Calculated properties

- scandium indium oxide ScInO3 in Pmn21, no. 31: HSE06 (remark: doubtful: it includes the strain energy of another functional's geometry) E_f -2.5 eV atom⁻¹
- InVO4 (indium vanadate) in Pnc2, no. 30: r2SCAN ρ 5.583 g/cm^3, average distance from each atom to its closest neighbor 1.811 angstrom, unit-cell edge length a 4.983 angstrom, cell length b 4.665 angstrom, unit-cell parameter c 5.878 angstrom, d_min(In–any atom) 2.134 angstrom; vs observed: InVO4 (phase not stated): density 4.61 g/cm³ (crystalline phase)
- intermetallic Nb6WPt in I4/mmm, no. 139: r2SCAN wavenumber of the lowest-lying optical phonon at the Brillouin zone centre (negative if imaginary) 105.4 cm-1
- MgCu2SiSe4 in Pmn21, +2.4% uniaxial strain along [010]: r2SCAN longest Mg–neighbour distance in the first coordination sphere 2.606 angstrom, average transverse strain -0.731 %
- HfCrPt4 in Pmmm, on the lattice of HfMoPt4: HSE06 net magnetic moment μ 0.6 Bohr magnetons per atom
- lanthanum aluminum oxide La3AlO in Pm-3m, no. 221, under +1.12% shear between [110] and [001]: LDA+SOC density of states N(E) averaged over approximately EF ± 0.2 eV 0.660 states/eV per atom
- CuGaSTe in I212121, no. 24: PBEsol (remark: doubtful: the gap is so narrow that the bands may be inverted) CBM effective mass 0.05 m0
- PbSi4GeC4 in Cm, no. 8: r²SCAN+SOC density of states N(E) averaged over approximately EF ± 0.2 eV 0.123 states/eV per atom
- intermetallic Cr3Bi2 in R-3m, no. 166: r²SCAN+rVV10 density of states N(E) averaged over approximately EF ± 0.2 eV 0.662 states/eV per atom
- SiC (silicon carbide) in P3m1, no. 156, under uniaxial strain of +3% in the [11-20] direction: HSE06 average volume per atom 10 Å³/atom; vs observed: unstrained SiC (R3m): volume 10.35 Å³/atom (diffraction)
- AcAgOTe in P4/nmm, no. 129: PBEsol (remark: doubtful) relative permittivity εr (electronic contribution, averaged over directions) 8.185, n_avg (long-wavelength limit, mean over directions) 2.861
- intermetallic Ti2TaCd in Fm-3m, no. 225: HSE06 density of states N(E) averaged over approximately EF ± 0.2 eV 0.955 states/eV per atom, average Fermi velocity 3.528 10⁵ m/s
- Al4PAs2Sb in P-42m, no. 111: PET-OMAD-S (machine-learned potential) (remark: without LO-TO splitting) ω_max(Γ) 383 cm-1
- WMoS3Se in P3m1, +3.6% uniaxial strain along [0001]: PET-MAD-S 1.6+D3(BJ) (machine-learned potential) E(ε) − E(0) 3.205 meV atom⁻¹, applied uniaxial stress (σ > 0 for tension) 1.304 GPa
- Na2InLaIBr5 in P1, no. 1: mBEEF (remark: doubtful: it includes the strain energy of another functional's geometry) E_f -1.8 eV atom⁻¹
- molybdenum zirconium titanium nitride MoZr2TiN4 in Cmmm, no. 65: HSE06 average volume per atom 11 Å³/atom
- SrTlAlTeSe3 in Aem2: PBEsol E_f -0.9 eV atom⁻¹
- intermetallic YPdAu4 in F-43m, no. 216: HSE06 incompressibility 131 GPa
- intermetallic Ta3VMo2 in P4/mmm, no. 123: PBEsol wavenumber of the lowest-lying optical phonon at the Brillouin zone centre (negative if imaginary) 62.53 cm-1, basal-plane ρe-ph at room temperature 10.86 micro-ohm cm, ρph(300 K) along c 15.71 micro-ohm cm, electron-phonon coupling constant λ 0.581, electron mean free path at room temperature 5.725 nm
- chalcopyrite magnesium germanium arsenide: PET-OMAD-S (machine-learned potential) elastic stiffness c44 32.49 GPa, ν_VRH 0.305, longitudinal wave velocity of the polycrystalline aggregate 4.593 km/s, aggregate shear-wave velocity VS 2.431 km/s, elastic Debye temperature θD 278.0 K
- barium cobalt copper oxide Ba4CoCuO6 in C2/m, no. 12: sX-LDA (remark: doubtful) calculated VBM–CBM gap 0.9 eV
- InAlPSb in Pmm2: PBEsol (remark: without LO-TO splitting) ω_max(Γ) 366 cm-1
- CaWO4 (calcium tungstate) in P2/c, no. 13: r2SCAN wavenumber of the lowest-lying optical phonon at the Brillouin zone centre (negative if imaginary) 80.43 cm-1, relative permittivity εr (electronic contribution, averaged over directions) 3.906, n_avg (long-wavelength limit, mean over directions) 1.976; vs observed: CaWO4 (scheelite, I41/a): electronic permittivity 3.75 (along c), refractive index 1.918 (at 589 nm)
- NiAsSe in Pmn21, no. 31: r2SCAN (remark: without LO-TO splitting) ω_max(Γ) 256 cm-1
- TaWMo2P4 in Fmm2: r²SCAN+SOC average volume per atom 15 Å³/atom
- Ag2CdGeS4 in I-4, +0.75% biaxial strain in the (001) plane: MACE-MPA-0 (machine-learned potential) average volume per atom 24 Å³/atom
- strontium calcium iron germanide SrCaFe4Ge4 in Cmmm, no. 65: HSE06 wavenumber of the lowest-lying optical phonon at the Brillouin zone centre (negative if imaginary) 70.91 cm-1
- barium cadmium oxide BaCdO2 in R-3m, no. 166: PET-OMAD-S (machine-learned potential) elastic stiffness c44 36.02 GPa, ν_VRH 0.398, longitudinal wave velocity of the polycrystalline aggregate 4.125 km/s, aggregate shear-wave velocity VS 1.696 km/s, elastic Debye temperature θD 225.5 K
- barium silver gold oxide Ba2AgAuO4 in C2/m, no. 12: HSE06 calculated lowest direct bandgap 2.709 eV
- intermetallic VCrW in Fmm2, no. 42: WC average volume per atom 13 Å³/atom
- Au2ZnSiO4 in I-4, no. 82: HSE06 average volume per atom 13 Å³/atom
- V2CGa in R-3m, no. 166: r²SCAN+SOC density of states N(E) averaged over approximately EF ± 0.2 eV 0.605 states/eV per atom, average Fermi velocity 3.263 10⁵ m/s